Computed values

Compound & Symmetry & System & Theory & Remark & Result & experimental value \\
\hline
ZnAl2Se4 (zinc aluminum selenide) & I-42m & (101) face, 14.6 Å thick & BLYP & - & conduction band minimum below the vacuum level 3.56 eV & - \\
FePt2Ni & - & (100) film, about 9 Å thick, with Co for the outermost Fe & PBEsol & - & N(E) within ~0.2 eV of E_F 1.303 states/eV per atom; spin polarization near the Fermi level -51.07 %; max. atomic spin moment m_s 3.062 μB & - \\
PtSSe & P-3m1 & substitutional gallium impurity at the platinum site, on 1 of 8 sublattice sites & LDA & - & N(E) within ~0.4 eV of E_F 0.213 states/eV per atom & - \\
Li16AuCu3 & I4/m & - & HSEsol+SOC & - & N(E) within ~0.4 eV of E_F 0.324 states/eV per atom & - \\
Ir2NiCo & P4/mmm & - & PBEsol & doubtful: the cell and its end members may not have kept one structure & mixing energy relative to CoIr3 and CoNi3 in the Pm-3m structure 30.82 meV atom⁻¹ & - \\
CuCoRu2 & P-6m2 & - & HSE06 & doubtful: it includes the strain energy of another functional's geometry & heat of formation 0.30 eV atom⁻¹ & - \\
InAlCu2O4 & P2/m & - & PBEsol & - & cell volume per atom 11.7 Å3/atom & - \\
InBiS3 & Pnma & substitutional arsenic impurity at the bismuth site, on 1 of 8 sublattice sites & HSE06 & - & theoretical widest band gap in the vicinity of the Fermi level 2.258 eV; theoretical gap between the highest occupied and lowest unoccupied levels 2.258 eV & InBiS3 (Pnma): band gap = 1.3 eV (film, 500 nm, optical absorption) \\
hexagonal delafossite CuYO2(11-20) & - & 5.3 Å thick & r2SCAN & - & surface formation energy 1.20 J/m^2 & - \\
KNaGe2As2 & P3m1 & (11-20) surface, 3.8 Å film & HSE06 & - & ionisation energy 3.53 eV & - \\
CsICl6 & R-3m & - & LDA & - & directionally averaged hole effective mass (harmonic mean) 1.602 m₀; G_Hill 8.10 GPa; E_Hill 21.40 GPa; single-crystal elastic constant C11 31.93 GPa; single-crystal elastic constant C12 13.89 GPa & - \\
Pb2O3 & Pnma & (001) surface, 11.7 Å film & WC & doubtful: it includes the strain energy of another functional's geometry & surface formation energy 0.85 J/m^2 & - \\
orthorhombic silver thiogallate(010) & - & 4.0 Å thick & r2SCAN & - & theoretical minimum direct band gap 2.941 eV & AgGaS2 (Pna21): band gap = 2.7 eV (nanostructure, 295 K, optical absorption) \\
Sn3La3Ca2 & P6_3/mcm & neutral interstitial hydrogen atom, supercell size: 32 atoms & PBEsol & - & N(E) within ~0.4 eV of E_F 0.552 states/eV per atom & - \\
Zn3Cd2Se5 & R3m & neutral vacancy on the selenium sublattice (site 4 of 5), vs. pure elements, 40 atoms/cell & r2SCAN+SOC & doubtful: it includes the strain energy of another functional's geometry & defect formation energy 2.84 eV & - \\
CuC4N2H4Cl2 & - & neutral Cl vacancy in a sheet, 26-atom cell & WC & doubtful & conduction band minimum below the vacuum level 3.97 eV & - \\